Computed values

Calculations on O8Si2SnTi (Immm, #71) with rigid-ion Morse (force field) yield a V/N of 9.7 Å³ per atom.
Calculations on ITl (Cmcm, #63) with DFT-PBEsol yield a V/N of 37.0 Å³ per atom. In the lab, it shows a volume of 38.86 Å³/atom (diffraction).
With PBE+D3(BJ), we obtain for BrPZn2 (P3m1, #156) a V/N of 23.4 Å³ per atom.
Calculations on BaO6SrTi2 (P4/mmm, #123) (biaxially strained by -0.75% in the (100) plane) with PET-OMat-S (machine-learned potential) yield a V/N of 12.6 Å³ per atom.
With DFT-PBEsol, we obtain for GeNiPtSi (P2_1/m, #11) (under uniaxial strain of +1.5% in the [010] direction) a V/N of 14.1 Å³ per atom.
Calculations on Al6CuNi (P-6m2, #187) (at 6 GPa) with EAM (force field) yield a V/N of 15.1 Å³ per atom.
Calculations on body-centered tetragonal In with DFT-PBEsol yield a V/N of 25.2 Å³ per atom. Experimentally, it has a volume of 26.02 Å³/atom (diffraction).
With PET-OMAD-S (machine-learned potential), we obtain for PdW6Zn (P4/mmm, #123) (under uniaxial strain of -2.4% in the [110] direction) a V/N of 15.0 Å³ per atom.
Calculations on B2NSb (R3m, #160) with AM05 yield a V/N of 11.8 Å³ per atom.
With DFT-PBEsol, we obtain for cubic double perovskite O6Sr2WZn a V/N of 12.5 Å³ per atom. Experiment gives O6Sr2WZn (Fm-3m) a volume of 12.59 Å³/atom (diffraction).
Calculations on Ga2Al3As5 (I-4m2) (+0.8% biaxial strain in the (001) plane) with DFT-PBE yield a V/N of 23.8 Å³ per atom.
Calculations on GeNi2Si (Pmn2_1, #31) (under uniaxial strain of +2.4% in the [001] direction) with DFT-PBE yield a V/N of 13.1 Å³ per atom.